Computed values

r2SCAN gives Mg2Cd3S5 (space group R3m) (+1.5% biaxial strain in the (0001) plane) (remark: without LO-TO splitting) an ω_max(Γ) of 386 cm-1. r2SCAN predicts that Ga3AlPN3 (space group Pm, No. 6) (+0.8% uniaxial strain along [100]) has a V/N of 13.1 A^3/atom. Experimentally, LiN3 (C2/m) has a highest zone-centre phonon of 2092 cm⁻¹ (infrared-active asymmetric azide stretch). PET-MAD-S 1.6 (machine-learned potential) predicts that LiN3 (space group R-3m, No. 166) (remark: without LO-TO splitting) has an ω_max(Γ) of 2223 cm-1. PET-MAD-S 1.6 (machine-learned potential) gives Ca2Ir3Si (space group R-3m, No. 166) a formation energy per atom of -0.71 eV/atom. r2SCAN+SOC predicts that Ba9Te2Se (space group C2/m, No. 12) (remark: doubtful: it includes the strain energy of another functional's geometry) has a formation energy per atom of -0.99 eV/atom. PBEsol predicts that Li6AsO5I (space group F-43m) has a G_VRH of 34.14 GPa, a Hill Young's modulus EH of 85.31 GPa, a c11 of 96.41 GPa, a c12 of 36.84 GPa and a c44 of 37.40 GPa. PBEsol gives Gd3RbNa2S6 (space group C2/m, No. 12) a mean distance d_avg of the 6 nearest atoms from the Na site of 3.047 Å. LDA gives ScPd4Au (space group F-43m, No. 216) a V/N of 15.8 A^3/atom.